Q: What does r²SCAN give for PtLi<sub>2</sub>O<sub>2</sub> (Immm, No. 71)?
A: The ρ is 7.664 g/cm³, the ⟨d<sub>NN</sub>⟩ is 1.955 Å, the a-axis lattice constant is 3.071 Å, the unit-cell parameter b is 3.791 Å, the unit-cell parameter c is 8.968 Å and the average of the 4 shortest interatomic distances from the Pt site is 2.047 Å.

Task: estimate the r²SCAN result for Ti<sub>2</sub>Mg<sub>3</sub> (R-3m, No. 166).
Answer: average DOS within approximately ±0.2 eV of the Fermi level 0.652 states/eV per atom

Task: estimate the r²SCAN result for Sc<sub>5</sub>SbBi<sub>4</sub> (Immm, No. 71).
Answer: mean atomic volume 26.8 Å³ per atom

Q: What does GGA-PBEsol give for AlIn<sub>3</sub>P<sub>2</sub>As<sub>2</sub> (Amm2, No. 38)?
A: The E<sub>f</sub> is -0.26 eV atom⁻¹.

Q: What does LDA give for Rb2LiBi (Cmcm) (+2% biaxial strain in the (001) plane)?
A: The strain energy is 2.363 meV/atom and the mean in-plane stress σ<sub>∥</sub> (positive = tensile) is 0.520 GPa.

Task: estimate the MACE-MPA-0 (machine-learned potential) result for Cs2SrMgBr6 (Fm-3m).
Answer: E<sub>f</sub> -1.97 eV atom⁻¹

Q: What does HSE06 give for Ag4InBi3Sb4 (Pm) (on the lattice of Ag4InSn3Sb4)?
A: The calculated band gap is 0.00 eV.

Q: What does r²SCAN give for GaAlAg<sub>2</sub>S<sub>4</sub> (I-4, No. 82)?
A: The mean clamped-ion dielectric constant is 5.715, the long-wavelength refractive index n<sub>∞</sub> averaged over polarisation directions is 2.391 and the n<sub>e</sub> − n<sub>o</sub> is -0.068.

Q: What does PET-OMAD-S (machine-learned potential) give for Ga<sub>2</sub>InAl<sub>2</sub>As<sub>5</sub> (Cm, No. 8)?
A: The mean atomic volume is 23.8 Å³ per atom.

Task: estimate the GGA-PBEsol result for AlScN2 (C2/m) (+3% biaxial strain in the (100) plane).
Answer: strain energy 28.10 meV/atom and mean in-plane stress σ<sub>∥</sub> (positive = tensile) 14.43 GPa

Task: estimate the PBEsol+D3 result for 3R-indium monoselenide (+3% uniaxial deformation along [1-100]).
Answer: mean atomic volume 28.8 Å³ per atom

Task: estimate the LDA result for CdZnSr<sub>2</sub>O<sub>2</sub>Te<sub>2</sub> (Cm, No. 8) (remark: doubtful: it includes the strain energy of another functional's geometry).
Answer: E<sub>f</sub> -1.64 eV atom⁻¹

Q: What does r²SCAN give for Al<sub>5</sub>As<sub>3</sub>Sb<sub>2</sub> (Imm2, No. 44)?
A: The lowest zone-centre optic mode frequency (negative when imaginary) is 63.42 cm-1, the orientation-averaged phonon thermal conductivity at 300 K is 37.77 W/mK and the average κ<sub>L</sub> at 300 K (isotopically pure) is 38.45 W/mK.

Task: estimate the GGA-PBEsol result for Zn<sub>2</sub>Sn<sub>4</sub>S<sub>3</sub>Se<sub>3</sub> (P3m1, No. 156) (remark: without LO-TO splitting).
Answer: maximum zone-center phonon frequency (no LO-TO splitting) 322 cm-1

Q: What does GGA-PBEsol give for Co4Zn (I4/m) (at 16 GPa)?
A: The magnetization M is 1.12 μB/atom.

Task: estimate the GGA-PBEsol result for BaNi2As2 (P-3m1).
Answer: elastic stiffness coefficient c<sub>33</sub> 151.0 GPa, elastic stiffness coefficient c<sub>44</sub> 40.68 GPa, directionally averaged bare plasma frequency 4.463 eV, ħω_p,ab 4.659 eV, intraband plasma energy for polarisation parallel to the c axis 4.043 eV and direction-averaged resistivity scaling figure of merit (ρ<sub>0λ</sub>) 13.21 10⁻¹⁶ Ω m²
Experimentally, BaNi2As2 (I4/mmm) has a plasma energy of 4.67 eV (single crystal, in the basal plane, 300 K, reflectance) and a plasma energy of 4.33 eV (roughly, in the basal plane, from the sum rule up to 7,500 cm⁻¹, at 300 K, by optical reflectance, on a single crystal).

Q: What does HSE06 give for CaAg3Ga (I4mm)?
A: The lowest zone-centre optic mode frequency (negative when imaginary) is 76.99 cm-1.

Task: estimate the r²SCAN result for RbScTe2 (P63/mmc).
Answer: a-axis lattice constant 4.327 Å, unit-cell parameter c 16.92 Å, ρ 4.669 g/cm³ and ⟨d<sub>NN</sub>⟩ 3.133 Å

Q: What does GGA-PBEsol give for AgTeS (P1) (remark: doubtful)?
A: The static k value is 31.7.

Q: What does SevenNet-0 (machine-learned potential) give for Al<sub>2</sub>YGe<sub>2</sub> (P-3m1, No. 164)?
A: The lowest zone-centre optic mode frequency (negative when imaginary) is 61.68 cm-1.

Task: estimate the r²SCAN result for Mo<sub>2</sub>TiCN<sub>2</sub> (I4mm, No. 107).
Answer: E<sub>f</sub> -0.68 eV atom⁻¹

Q: What does PET-OMAD-S (machine-learned potential) give for Al<sub>2</sub>Mg<sub>6</sub>N (Fm-3m, No. 225)?
A: The G<sub>Hill</sub> is 30.88 GPa, the aggregate Young's modulus Y (VRH) is 77.65 GPa, the elastic stiffness coefficient c<sub>11</sub> is 83.19 GPa, the elastic stiffness coefficient c<sub>12</sub> is 38.41 GPa, the elastic stiffness coefficient c<sub>44</sub> is 38.30 GPa and the Poisson's ratio ν<sub>H</sub> in the Hill approximation is 0.257.

Q: What does HSE06 give for MoBiN<sub>3</sub> (Cmcm, No. 63) (under biaxial strain of -3% in the (001) plane, other dimensions fixed)?
A: The ⟨d<sub>NN</sub>⟩ is 1.907 Å, the minimum first-shell distance around Mo is 1.790 Å and the distance from molybdenum to the furthest atom in its first coordination sphere is 1.912 Å.

Task: estimate the LDA result for Ag<sub>2</sub>BeI<sub>2</sub>Br<sub>2</sub> (Fmm2, No. 42) (remark: doubtful: it includes the strain energy of another functional's geometry).
Answer: E<sub>f</sub> -0.69 eV atom⁻¹

Q: What does SevenNet-l3i5 (machine-learned potential) give for Pd<sub>2</sub>BaGe (R-3m, No. 166)?
A: The K<sub>0</sub> is 69 GPa.

Task: estimate the revTPSS result for TiW<sub>4</sub>NbC<sub>6</sub> (P-6m2, No. 187).
Answer: magnetization M 0.04 μB/atom

Task: estimate the LDA result for MoCl<sub>6</sub> (P-31m, No. 162) (P = 2 GPa).
Answer: mean atomic volume 20.4 Å³ per atom

Q: What does GGA-PBEsol give for Ruddlesden–Popper Ta<sub>2</sub>SrK<sub>2</sub>O<sub>7</sub> (P = 9 GPa)?
A: The static k value is 32.6.

Task: estimate the PET-OMAD-S (machine-learned potential) result for CaMgSi (F-43m).
Answer: lowest zone-centre optic mode frequency (negative when imaginary) 221.9 cm-1

Task: estimate the DD-PBE0 result for CdMgS<sub>2</sub> (R3m, No. 160) (under biaxial strain of +1.5% in the (0001) plane, other dimensions fixed).
Answer: calculated lowest direct band-gap energy E<sub>dir</sub> 3.177 eV

Q: What does GGA-PBEsol give for In3AlAs4 (P-4m2)?
A: The lowest zone-centre optic mode frequency (negative when imaginary) is 45.80 cm-1, the orientation-averaged phonon thermal conductivity at 300 K is 14.13 W/mK, the lattice contribution to the thermal conductivity normal to the c axis at 300 K is 15.60 W/mK, the lattice thermal conductivity in the c direction at 300 K is 11.19 W/mK and the average κ<sub>L</sub> at 300 K (isotopically pure) is 14.15 W/mK.

Task: estimate the r²SCANh result for In<sub>3</sub>AlN<sub>2</sub>PAs (P1, No. 1).
Answer: alloy formation enthalpy from the I-4 parent compounds In<sub>4</sub>N<sub>2</sub>PAs and Al<sub>4</sub>N<sub>2</sub>PAs -7.423 meV/atom